We ran r²SCAN on FeCrSr₄O₆ (space group C2/m) (-0.8% uniaxial strain along [001]) and found that its volume is 14.9 Å³ per atom. When GaCoRhTi (space group F-43m) is calculated with HSE (remark: not the ground state), the bulk modulus is 180 GPa. We ran GGA-PBEsol on PdFeS₂ (space group P-6m2) (-2% uniaxial strain along [0001]) (remark: doubtful) and found that its magnetic moment is 0.20 μB per atom. We ran GGA-PBEsol on Zr₃Cd₂O₈ (space group C2/m) (+1.5% biaxial strain in the (010) plane, other dimensions held) and found that its calculated smallest direct gap is 3.173 eV. We ran HSE on AlIn₃NAs₃ (space group P3m1) (+2.4% biaxial strain in the (0001) plane, other dimensions held) and found that its calculated band gap is 0.00 eV. We ran r2SCAN-L on Rh₂TaB₄ (space group Immm) and found that its volume is 9.6 Å³ per atom. When Ta₂SrBaO₆ (space group P4/mmm) is calculated with HSE (remark: doubtful: it includes the strain energy of another functional's geometry), the formation energy is -2.96 eV per atom. We ran r²SCAN on Nb₂Ta₅ (space group I4/mmm) (-1.5% biaxial strain in the (001) plane) and found that its strain normal to the (001) plane is 1.670 %. We ran DFT-LDA on a nanosheet of Ge₂Bi₂Se₅ (+0.5% biaxial strain in its plane) and found that its hole mass (harmonic mean over directions) is 0.717 m_e, its energy relative to the unstrained cell is 0.335 meV/atom and its mean in-plane stress, positive in tension is 0.812 N/m. We ran PET-OMat-S (machine-learned potential) on CoCuLaP₂ (space group I-4m2) and found that its shear modulus (Hill average) is 45.15 GPa, its Young's modulus (Hill average) is 115.6 GPa, its elastic constant C11 is 217.3 GPa, its elastic constant C12 is 57.34 GPa, its elastic constant C13 is 76.97 GPa and its elastic constant C33 is 72.60 GPa. We ran GGA-PBEsol on Fe₃Ta₂Zr (space group P4/mmm) (+1.2% biaxial strain in the (001) plane) and found that its energy relative to the unstrained cell is 3.939 meV/atom and its mean in-plane stress, positive in tension is 3.676 GPa. We ran HSE on CoGe₂ (space group P4₂/mnm) (+1% biaxial strain in the (001) plane) and found that its density of states within about 0.2 eV of the Fermi level is 0.294 states/eV per atom, its energy relative to the unstrained cell is 1.683 meV/atom and its mean in-plane stress, positive in tension is 1.833 GPa. We ran GGA-PBEsol on GdBaS₂ (space group R-3m) (-1.2% biaxial strain in the (0001) plane) and found that its calculated band gap is 0.00 eV. We ran MACE-MPA-0 (machine-learned potential) on CaSbO₃ (space group C2/m) (remark: without LO-TO splitting) and found that its highest zone-center phonon is 639 cm⁻¹. We ran PET-MAD-S 1.6 (machine-learned potential) on In₂AuIrLi₄ (space group P-6m2) and found that its shear modulus (Hill average) is 13.56 GPa, its Young's modulus (Hill average) is 37.67 GPa, its elastic constant C11 is 115.7 GPa, its elastic constant C12 is 96.79 GPa, its elastic constant C13 is 16.54 GPa and its elastic constant C33 is 71.43 GPa. When InNiLi₂ (space group F-43m) (on the lattice of Li2PtIn) is calculated with GGA-PBEsol (remark: doubtful: differences from other cells or methods may come from unequal k-meshes, smearings or other settings), the shear modulus (Hill average) is 25.63 GPa, the Young's modulus (Hill average) is 64.37 GPa, the elastic constant C11 is 60.68 GPa, the elastic constant C12 is 35.59 GPa and the elastic constant C44 is 41.19 GPa. When AuCuCe₂O₂S₂ (space group P2₁/m) (on the lattice of Ce2CuAgO2S2) is calculated with GGA-PBEsol, the mean distance to the nearest neighbour is 2.394 Å and the mean distance from the Au site to its 6 nearest neighbours is 2.698 Å. When MoSe₂ (space group R-3m) is calculated with TASK, the calculated band gap is 0.00 eV. Experiment gives MoSe2 (P63/mmc) a band gap of 1.2 eV (single crystal, optical absorption). When Ga₃Co₆Fe (space group P2₁/m) (-3% uniaxial strain along [100]) is calculated with GGA-PBEsol, the density of states within about 0.4 eV of the Fermi level is 0.875 states/eV per atom, the spin polarisation near the Fermi level is -44.34 %, the largest spin moment on one atom is 2.763 μB, the energy relative to the unstrained cell is 7.306 meV/atom and the uniaxial stress, positive in tension is -6.391 GPa. When C₁₀H₆Cl₆N₂O₂ (space group P-1) is calculated with rVV10, the calculated smallest direct gap is 2.689 eV. We ran r²SCAN on AlW₂C (space group P6₃/mmc) and found that its density is 12.83 g/cm³, its mean distance to the nearest neighbour is 2.286 Å, its lattice constant a is 2.982 Å, its lattice constant c is 13.67 Å and its mean distance from the W site to its 3 nearest neighbours is 2.123 Å. When In₄HgPd (space group R-3m) is calculated with r²SCAN, the density of states within about 0.4 eV of the Fermi level is 0.341 states/eV per atom and the energy relative to the P4/mmm order is 0.169 meV/atom. When ZrB₁₂ (space group Fm-3m) is calculated with GGA-PBEsol, the density is 3.674 g/cm³. In experiments on it, the density is 3.63 g/cm³ (cubic, from X-rays). We ran SOGGA on PdZr₂Si₂ (space group P4/mbm) and found that its energy relative to the C2/m structure is 20.67 meV/atom. When Ag₄Pt₄ScY₃ (space group Cm) (+3.6% uniaxial strain along [100]) is calculated with PET-MAD-S 1.6 (machine-learned potential), the energy relative to the unstrained cell is 6.247 meV/atom and the uniaxial stress, positive in tension is 2.807 GPa. When Y₅N (space group R-3m) (-2.25% uniaxial strain along [1-100]) is calculated with HSE, the density of states within about 0.2 eV of the Fermi level is 0.823 states/eV per atom, the energy relative to the unstrained cell is 4.122 meV/atom and the uniaxial stress, positive in tension is -2.151 GPa. When Ge₆TeSe₃S₂ (space group P1) (-3% biaxial strain in the (001) plane) is calculated with AM05, the calculated band gap is 0.00 eV. When Ni₃Nb (space group P2₁/m) is calculated with MACE-MPA-0 (machine-learned potential), the lowest optical phonon at the zone centre (negative if imaginary) is 97.74 cm⁻¹. We ran r²SCAN on Sr3MnN3 (space group P63/m) (spins ferromagnetic) and found that its formation energy is -0.90 eV per atom. We ran MVS on YHf4Ni5 (space group P4/mmm) and found that its density of states within about 0.2 eV of the Fermi level is 0.782 states/eV per atom. We ran r²SCAN on Pb₂Ge₃O₈ (space group C2/m) and found that its volume is 13.7 Å³ per atom. We ran PET-OMAD-S (machine-learned potential) on Sr2AgPd3Al4 (space group P-4m2) and found that its shear modulus (Hill average) is 19.53 GPa, its Young's modulus (Hill average) is 54.09 GPa, its elastic constant C11 is 109.3 GPa, its elastic constant C12 is 47.16 GPa, its elastic constant C13 is 74.40 GPa and its elastic constant C33 is 101.1 GPa.